Computed values

[vdW-DF3-opt2] La₂ZrS₅ (lanthanum zirconium sulfide) (Pnma): length of lattice vector a = 11.381 angstrom, unit-cell parameter b = 8.227 angstrom, cell parameter along the c axis = 7.357 angstrom; vs measured: a = 11.478, b = 8.201, c = 7.38 Å (100 K, diffraction, on the paper's own axes)